DFT results

trigonal GeSi₂ (P3m1, No. 156), -1.6% biaxial strain in the (11-20) plane by GW (G₀W₀@PBE) → calculated smallest direct gap 1.721 eV
cubic CsSnI3 (Pm-3m), -2.4% biaxial strain in the (111) plane by PET-MAD-S 1.6 (machine-learned potential) → volume 47.2 Å³ per atom; vs observed: unstrained CsSnI3 (Pnma): volume = 43.59 Å³/atom (300 K, diffraction)
trigonal InSc₂N₃ (P3̄m1, No. 164) by PW91 (remark: doubtful: it includes the strain energy of another functional's geometry) → formation energy -1.18 eV per atom
rock-salt TmAs (Fm-3m) by r2SCAN+D4 → volume 24.0 Å³ per atom; vs observed: volume = 23.28 Å³/atom (diffraction)
monoclinic HfPtS₄ (P2/m, No. 10), +1.6% uniaxial strain along [001] by DFT-LDA → electron effective mass 0.41 electron masses
rutile germanium dioxide by HSE06@PBE → calculated band gap 2.95 eV; vs observed: band gap = 4.68 eV (rutile, 10 K, optical absorption)
GaAl3O6 (R3), +0.75% biaxial strain in the (0001) plane by MACE-MPA-0 (machine-learned potential) → lowest optical phonon at the zone centre (negative if imaginary) 206.3 cm⁻¹
B2NP (Cm) by PBE+D3 → calculated band gap 0.00 eV
tetragonal Fe₅B₂Si (I4/mcm, No. 140) by PET-OMat-S (machine-learned potential) → volume 9.7 Å³ per atom
CoPtNi6Si4 (Pm) by vdW-DF-C09 (remark: doubtful: it includes the strain energy of another functional's geometry) → formation energy -0.57 eV per atom
tetragonal Sr₃HfTi₂O₉ (P4/mmm, No. 123) by TPSS → calculated smallest direct gap 2.265 eV
trigonal CrTiNbN₃ (P3̄m1, No. 164), P-3m1 order with 0% unlike pairs by TPSS → magnetic moment 0.35 μB per atom
zinc-blende SiGe by DFT-LDA → bulk modulus 86 GPa
orthorhombic InGa₃P₂As₂ (Pmm2, No. 25), +1% biaxial strain in the (001) plane, other dimensions held by GGA-PBEsol → calculated band gap 0.46 eV
orthorhombic Gd₂Ir₂RhAl₉ (Cmcm, No. 63) by PBE+U → formation energy -0.84 eV per atom
monoclinic tungsten diphosphide by r2SCAN+rVV10 (remark: doubtful: it includes the strain energy of another functional's geometry) → formation energy -0.40 eV per atom